Compound, Symmetry, System, lab value, Theory, Remark, Volume [Å³/atom]
orthorhombic Ba3 Cu2 O5, No. 71, -, -, HISS, -, 16.0
tetragonal Ag1 Al1 Mg2 S4, No. 121, -, -, DFT-r2SCAN, -, 21.9
rhombohedral Al1 H1 Rb1 Sb1, No. 160, -, -, DFT-r2SCAN, -, 27.7
tetragonal As4 Mg2 Si1 Sn1, No. 82, -, -, r²SCAN+D3(BJ)-ATM, -, 25.2
orthorhombic In1 S1 Te1, No. 63, at 4.5 GPa, -, TM, -, 23.9
tetragonal Ag1 Cl4 Cu3, No. 121, -1.6% biaxial strain in the (001) plane, -, DFT-r2SCAN, -, 20.8
orthorhombic Ga3 Mg1 Zn2, No. 65, -, -, DFT-PBEsol, -, 16.5
rhombohedral Br6 In2 Rb1 Y1, No. 146, -, -, SevenNet-0 (machine-learned potential), -, 41.5
orthorhombic cobalt monosilicide (CoSi), No. 62, -, -, optB88-vdW, -, 11.8
cubic Au1 Ga1 Mg1 Y1, No. 216, +1% uniaxial strain along [110], -, TM, -, 20.0
trigonal Au1 Nb1 Ti1, No. 164, -, -, r²SCAN+rVV10, -, 16.9
rhombohedral C2 Ge1 Si1, No. 160, at 15 GPa, -, PET-OMat-S (machine-learned potential), -, 10.9
rhombohedral Na1 Rh1 Se2, No. 166, -, -, DFT-HSE06, -, 20.3
vacancy-ordered double perovskite cesium hexabromohafnate, No. 225, -, -, PET-OMat-S (machine-learned potential), -, 39.4
orthorhombic Cd3 S1 Te2, No. 44, -, -, Stillinger-Weber (force field), -, 30.7
CrB-type YGe, -, +0.8% biaxial strain in the (001) plane, -, HSEsol, -, 22.3
L12 TiNi3, Pm-3m, -, TiNi3 (P63/mmc): volume 11.67 Å³/atom (diffraction), EAM (force field), -, 12.2
trigonal Ag1 Al4 Cu1, No. 156, -, -, EAM (force field), -, 16.0
tetragonal Nb1 Pd2 Ta1, No. 123, -, -, DFT-HSE06, -, 16.0
cubic Mn1 Zn4, No. 229, -, -, DFT-HSE06, not the ground state, 20.7
tetragonal Au3 V1, No. 129, -, -, AM05, -, 16.0
tetragonal Co1 Rh2 Ta1, No. 123, -, -, DFT-r2SCAN, -, 13.6
tetragonal Ca1 Ge1 Ni1, No. 129, -, -, DFT-r2SCAN, -, 19.1
tetragonal Ba1 P2 Pd2, No. 123, -, -, PET-OMat-S (machine-learned potential), -, 21.3